| Formula | Symmetry | System | Theory | Result | experiment |
|---|---|---|---|---|---|
| BaTe2O6 | Cmcm | - | diffusion Monte Carlo on cohesion (with LDA's fixed nodes) | diffusion Monte Carlo cohesive energy 4.05 eV per atom | - |
| TiFeCoSi | F-43m, cubic | - | r2SCAN meta-GGA | shear modulus G 128 GPa; Young's modulus 318 GPa | - |
| Sr2(CN2)F2 | P-3m1, trigonal | - | HSE06 hybrid DFT | calculated band-gap energy 5.05 eV | - |
| Bi14CrO24 | P1 | - | HSE06 hybrid DFT | calculated band-gap energy 3.22 eV | - |
| Hf3ZnO | Cmcm, orthorhombic | - | r2SCAN meta-GGA | mean atomic volume 16.2 Å³ per atom | - |
| Fe2NiB | Pnma | (101) surface | r2SCAN meta-GGA | surface formation energy 2.43 J/m2 | - |
| Zn4BeS5 | I-4, tetragonal | - | HSE06 hybrid DFT | calculated band-gap energy 3.94 eV | - |
| LiLa12Co6 | Im-3, cubic | - | r2SCAN meta-GGA | mean atomic volume 28.3 Å³ per atom | - |
| Mg2FeIr5B2 | P4/mbm | - | r2SCAN meta-GGA | magnetic moment per atom 0.00 Bohr magnetons per atom | - |
| MgCo | Fd-3m, cubic | - | PBEsol, at 300 K with vibrations | PBEsol volume at 300 K including vibrational effects 14.88 Å³ per atom | volume = 15.57 Å³/atom (diffraction) |
| (0001)-oriented BaGdZn2Ge2 surface | P63/mmc, hexagonal | - | r2SCAN meta-GGA | work function φ 1.92 eV | - |
| rock-salt TiC | Fm-3m, cubic | - | OFR2 | ΔEf -1.03 eV per atom | formation enthalpy = -184.1 kJ/mol (298.15 K, oxygen bomb calorimetry) |